Calculated properties

When Sb (space group I41/amd) is calculated with LDA, the electronic density of states near the Fermi level (within about 0.4 eV) is 0.547 states/eV per atom.
We ran MACE-MPA-0 (machine-learned potential) on Mn3AlC (space group Pm-3m) and found that its average volume per atom is 11.3 Å³/atom.
We ran PBE on Sn2AlAgNa4 (space group C2/m) (remark: doubtful: it includes the strain energy of another functional's geometry) and found that its formation energy per atom is -0.14 eV per atom.
We ran MACE-MPA-0+D3(BJ) (machine-learned potential) on Y2InGaO6 (space group P-6m2) (at 6 GPa) and found that its average volume per atom is 13.1 Å³/atom.
When AlYO3 (space group Imma) (uniaxial strain ε = -2.25% along [100]) is calculated with r2SCAN, the average volume per atom is 10.0 Å³/atom. Experiment gives unstrained AlYO3 (P63/mmc) a volume of 12.34 Å³/atom (diffraction).
When AlGa4N5 (space group R3m) is calculated with PET-MAD-S 1.6 (machine-learned potential) (remark: without LO-TO splitting), the highest Γ-point phonon frequency is 786 cm⁻¹.
We ran PBE on monoclinic TaBiBa2O6 and found that its formation energy per atom is -2.54 eV per atom.
When double perovskite TiLa2MgO6 is calculated with vdW-DF2 (remark: doubtful), the harmonic mean of the directional hole effective masses is 1.364 m_e.
We ran TPSS on Mn2SbCl (space group P4mm) (remark: doubtful) and found that its electronic density of states near the Fermi level (within about 0.4 eV) is 0.403 states/eV per atom.
When wurtzite SiGe (space group P63mc) (uniaxial strain ε = -1.2% along [0001]) is calculated with r2SCAN (remark: without LO-TO splitting), the highest Γ-point phonon frequency is 420 cm⁻¹. In experiments on Si0.5Ge0.5 (diamond-type random alloy, Fd-3m), the highest zone-centre phonon is 490 cm⁻¹ (film, 300 K, Raman scattering).
We ran r2SCAN on Nb3Mn3YGe6 (space group P6mm) (biaxially strained by +0.8% in the (0001) plane) and found that its electronic density of states near the Fermi level (within about 0.4 eV) is 0.520 states/eV per atom, its spin polarization near the Fermi level is -0.52 % and its largest local spin magnetic moment μ_spin is 2.687 Bohr magnetons.
When a nanosheet of BiSbTe3 is calculated with HSE06@PBE, the calculated minimum vertical band gap is 1.374 eV.
When Li3SbO4 (space group Pmn21) (constrained to the Li3AsO4 lattice) is calculated with HSEsol, the calculated minimum vertical band gap is 4.515 eV.
We ran r2SCAN on Li4GeCO6 (space group C2) (at 12 GPa) and found that its lattice parameter b is 5.177 Å, its unit cell dimension c is 5.284 Å, its crystal density is 3.388 g/cm^3, its ⟨dNN⟩ is 1.607 Å, its smallest first-neighbour distance of oxygen is 1.255 Å and its largest O–ligand distance in the first coordination shell is 1.884 Å.
When NbZrTi2O8 (space group Imm2) is calculated with SevenNet-0 (machine-learned potential), the shear modulus (VRH average) is 76.14 GPa, the Young's modulus (Voigt–Reuss–Hill average) is 201.4 GPa, the ν_VRH is 0.323, the longitudinal acoustic velocity (polycrystalline average) is 7.788 km s⁻¹, the aggregate shear-wave velocity VS is 3.986 km s⁻¹ and the θD^el is 584.3 K.
We ran PBEsol on Ba2InTaO6 (space group Fm-3m) and found that its average volume per atom is 14.2 Å³/atom.
When Al3GaCdZnO8 (space group R3m) (biaxially strained by -0.75% in the (0001) plane) is calculated with MACE-MPA-0 (machine-learned potential), the strain energy Es is 1.206 meV per atom and the mean in-plane normal stress in the tension-positive convention is -2.517 GPa.
When cubic TiSrO3 (ε_biax = +1% in the (001) plane, all other strains zero) is calculated with HSE06, the calculated minimum vertical band gap is 3.576 eV. When unstrained TiSrO3 (cubic perovskite, Pm-3m) is measured, the smallest direct gap is 3.75 eV.
When AlCu (space group P4/mmm) is calculated with PBE (remark: doubtful), the average vF is 8.836 10⁵ m/s.
We ran r2SCAN on Hf2SrBaO6 (space group P4/mmm) (ordering with P4/mmm symmetry, 67% of pairs unlike) and found that its energy difference ΔE with respect to the P4/mmm arrangement having 33% dissimilar-atom pairs is 2.029 meV per atom.
When Sn2In2Ag (space group Fmm2) is calculated with PBEsol, the lattice parameter a is 3.548 Å, the lattice parameter b is 5.320 Å, the unit cell dimension c is 25.43 Å, the crystal density is 7.955 g/cm^3 and the ⟨dNN⟩ is 3.001 Å.
When MoW2TaS8 (space group Pmm2) is calculated with LDA, the electronic density of states near the Fermi level (within about 0.4 eV) is 0.215 states/eV per atom.
When tetragonal BiOBr (space group P4/nmm) (biaxially strained by +0.8% in the (001) plane) is calculated with LDA, the harmonic mean of the directional hole effective masses is 1.099 m_e.
When Pt3CoFe4 (space group I4/mmm) (biaxially strained by +2.4% in the (001) plane) is calculated with PBE, the average volume per atom is 13.6 Å³/atom.